compound, symmetry, case, method, remark, calculated band gap Eg [eV], observed
barium gold telluride (BaAu2Te2), "P-3m1, #164", -, optB88-vdW, -, 0.00, -
LaW2SiGeC, "P4mm, #99", -, DFT-HSE06, -, 0.00, -
Au2ZnGeS4, "I-4, #82", -, PBEsol+U, -, 0.00, -
molybdenum indium carbide (Mo2InC), "P-6m2, #187", -, DFT-HSE06, -, 0.00, -
Ge2N2O, "Cmc21, #36", +0.8% biaxial strain parallel to (001), DD-RSH-CAM, -, 5.67, -
rubidium gold iodide (Rb2AuI), "R3m, #160", -, DFT-r2SCAN, -, 3.26, -
Zr-Nb-W compound ZrNb2W, "P4/mmm, #123", -, PBEsol+DMFT, -, 0.00, -
CdHg3Zn2Te6, P3m1, -, PBEsol+D3(BJ), -, 0.00, -
PbO, I4/m, +2.4% shear strain between [100] and [001], optB86b-vdW, -, 1.30, unstrained PbO (phase not stated): band gap 1.9 eV (298 K)
vanadium aluminum carbide (V3AlC2), "P63/mmc, #194", -, optB86b-vdW, -, 0.00, -
Sr-Mg-In compound Sr3MgIn2, "P4/mmm, #123", -, rev-vdW-DF2, -, 0.00, -
MgLu2RhO6, R-3, -, DFT-HSE06, doubtful, 1.60, -
Sc-Ag-Cd compound ScAgCd2, "Fm-3m, #225", -, WC, -, 0.00, -
TeO2, C2, "+3% biaxial strain in the (100) plane, other dimensions held", HISS, -, 5.02, unstrained TeO2 (amorphous): optical gap 3.79 eV (UV optical absorption)
Ru-Ni-Ag-Al compound RuNi2AgAl4, "P4/mmm, #123", -, DFT-HSE06, -, 0.00, -
InAl5As3Bi3, "P3m1, #156", using the InAl5As3Sb3 cell parameters, HISS, -, 0.79, -
Cu-Al compound CuAl, "P6/mmm, #191", using the NiAl cell parameters, DFT (LDA), -, 0.00, "unstrained CuAl (C2/m): band gap 0 eV (metallic, no gap)"
Au-Ag compound Au3Ag2, "I4/mmm, #139", -, DFT-r2SCAN, -, 0.00, -
WGe5C6, C222, -, DFT-HSE06, -, 0.00, -
Ag2Ga2TeS3, "C2, #5", -, DFT-HSE06, -, 1.91, -
magnesium zinc telluride (MgZn3Te4), "P-43m, #215", -3% biaxial strain parallel to (110), GW (G₀W₀@PBE), -, 2.17, "unstrained MgZn3Te4 (alloy, F-43m): band gap 2.4 eV (UV-vis-NIR transmittance)"
MgLaRu2Ge2, P4mm, -, r²SCAN+rVV10, -, 0.00, -
calcium gallium oxide (Ca3Ga2O6), "I4/mmm, #139", at a pressure of 3 GPa, MS-PBEl, -, 1.93, -
cubic BaPbO3, Pm-3m, -, DFT-PBEsol, -, 0.00, -